Computed values

At the HSE06 level, ferroelectric LiNbO3 (+1% biaxial strain in the (11-20) plane, other dimensions held) shows a lowest zone-center optical phonon frequency (negative if imaginary) of 150.7 cm-1.

According to r²SCAN+rVV10+SOC, NbS2 (space group R-3m, no. 166) has a density of states within about 0.2 eV of the Fermi energy of 0.613 states/eV per atom.

At the r2SCAN level, InBSb2 (space group P-4m2, no. 115) shows a volume of 25.8 Å3/atom.

According to HSE06, ordered Cd0.25Zn0.75Se (space group P-4m2, no. 115) (+0.75% biaxial strain in the (110) plane) has a calculated lowest direct band-gap energy E_dir of 1.947 eV, an elastic strain energy of 0.596 meV per atom and an average in-plane normal stress (+ tensile, − compressive) of 0.515 GPa. Measurements on Cd0.25Zn0.75Se (alloy, F-43m) find a band gap of 2.46 eV (film, 15 K, photoluminescence).

According to OFR2, ordered Hf0.5Zr1.5CAs (space group P3m1, no. 156) has a density of states within about 0.2 eV of the Fermi energy of 0.507 states/eV per atom.

At the vdW-DF3-opt1 level, SiSe2 (space group P42/mnm) shows a volume of 21.1 Å3/atom. Measurements on SiSe2 (Ibam) find a volume of 28.25 Å³/atom (diffraction).

At the PBEsol level, KIrS2 (space group P-3m1) shows a m_e* of 0.43 m_e.

According to r2SCAN, BaPt5 (space group P6/mmm) has an electron-phonon resistivity at 300 K of 19.2 uOhm cm.